First-principles data

crystal & space group & case & functional & result & measured \\
\hline
NbWCo$_{6}$ & P$\bar{6}$m2 & in the ferromagnetic phase & DFT (PBE) & DOS within ~0.2 eV of E$_{F}$ 0.837 states/eV per atom; electron spin polarization in an energy window around E$_{F}$ 7.13 %; maximum site-projected spin moment 0.424 Bohr magnetons & - \\
Ba$_{2}$HfZrO$_{6}$ & P4/mmm & (110) plane strained biaxially by -1.6% & DFT (PBE) & calculated VBM–CBM gap 3.34 eV & - \\
HoB$_{2}$ & P6/mmm & (0001) plane strained biaxially by +2% & DFT (PBE) & V/N 12.2 Å³ per atom & unstrained HoB2 (P6/mmm): volume = 11.85 Å³/atom (diffraction) \\
GaAlSe$_{3}$ & R3c & - & MACE-MPA-0 (machine-learned potential) & V/N 21.6 Å³ per atom & - \\